Computed values

When K2CaZrS4 in No. 10 is calculated with DFT (r2SCAN) (remark: without LO-TO splitting), the ω_max(Γ) is 309 1/cm.
We ran DFT (r2SCAN) on RbAuSeTe2 in No. 15 and found that its enthalpy of formation is -0.50 eV/atom.
We ran DFT-PBEsol on SrSiO3 in No. 221 (-1.5% [110] uniaxial strain) and found that its calculated bandgap is 3.07 eV.
When LiInSSe in No. 24 is calculated with hybrid DFT (HSE06), the calculated minimum direct energy gap is 2.928 eV and the directionally averaged hole effective mass (harmonic mean) is 0.526 m_0.
When Mg2PtAg in No. 65 is calculated with hybrid DFT (HSE06), the cell volume per atom is 16.7 Å^3/atom.
When Ca2Si3O8 in No. 12 is calculated with DFT (r2SCAN), the static k value is 10.0.
When LaThN2I in No. 11 is calculated with DFT-PBEsol, the bulk modulus B is 50 GPa.
We ran hybrid DFT (HSE06) on Hf3Cu in No. 123 (lattice parameters set to Hf3Pd values) and found that its lowest zone-centre optic mode frequency (negative when imaginary) is 83.89 1/cm.
When SrAu2Al3 in No. 191 is calculated with DFT-PBEsol, the density of states N(E) averaged over approximately E_F ± 0.4 eV is 0.347 states/eV per atom and the highest Gamma-point phonon wavenumber of the calculated cell is 369.4 1/cm.
When ordered Mg0.25Hg0.75Te in No. 38 is calculated with hybrid DFT (HSE06), the cell volume per atom is 34.9 Å^3/atom.
We ran r2SCAN+rVV10 on Hf2TiTe6 in R-3 and found that its cell volume per atom is 29.7 Å^3/atom.
When ordered Y3CuAl0.5In1.5 in No. 107 is calculated with DFT (r2SCAN), the cell volume per atom is 24.1 Å^3/atom.
When TiVW in No. 129 is calculated with DFT (r2SCAN), the cell volume per atom is 15.3 Å^3/atom.
When IrO2 in No. 136 (-2% [110] uniaxial strain) is calculated with DFT (r2SCAN), the unit-cell parameter a is 4.444 Å, the lattice constant c is 3.181 Å, the ρ_calc is 11.85 g cm⁻³, the average nearest-neighbor distance is 1.947 Å, the distance from iridium to the closest atom in its first coordination shell is 1.928 Å and the distance from iridium to the furthest atom in its first coordination sphere is 1.999 Å. As measured, unstrained IrO2 (P42/mnm) has a = 4.505, c = 3.159 Å (diffraction) and a density of 11.7 g/cm³.
We ran mBEEF on Heusler TaCo2Al (-1.5% [110] uniaxial strain) and found that its magnetic moment is 0.50 μ_B/atom. In the lab, unstrained TaCo2Al (L2_1, Fm-3m) shows a saturation moment per atom of 0.375 μB.
When Cl in No. 14 is calculated with rVV10 (remark: doubtful), the calculated bandgap is 1.86 eV.